Calculations on hexagonal Zr3Ti2Mn3 (P6/mmm) with r2SCAN yield a site magnetic moment (max.) of 3.13 μ_B, a saturation magnetic polarisation Js of 0.07 T, an abs((N_↑ − N_↓)/(N_↑ + N_↓)) at EF of 5 % and a magnetic energy difference ΔE = E_other − EFM (lowest-energy other order) of -137 meV per magnetic atom.

Measurements on FeSn2 (I4/mcm) find an ordered moment of 1.7 μB (for Fe, 5 K, magnetic structure in MAGNDATA). Calculations on tetragonal FeSn2 (I4/mcm) with r2SCAN yield a site magnetic moment (max.) of 2.50 μ_B, a saturation magnetic polarisation Js of 0.00 T, an abs((N_↑ − N_↓)/(N_↑ + N_↓)) at EF of 0.00 % and a magnetic energy difference ΔE = E_other − EFM (lowest-energy other order) of -63.4 meV per magnetic atom.

With r2SCAN, we obtain for monoclinic V3Mn2Fe (Pm) (remark: the magnetic order is undecided) a site magnetic moment (max.) of 3.03 μ_B, a saturation magnetic polarisation Js of 0.35 T and an abs((N_↑ − N_↓)/(N_↑ + N_↓)) at EF of 2 %.

With r2SCAN+rVV10, we obtain for triclinic NiMnS2 (P-1) a site magnetic moment (max.) of 3.78 μ_B, a saturation magnetic polarisation Js of 0.00 T and a magnetic energy difference ΔE = E_other − EFM (lowest-energy other order) of -17 meV per magnetic atom.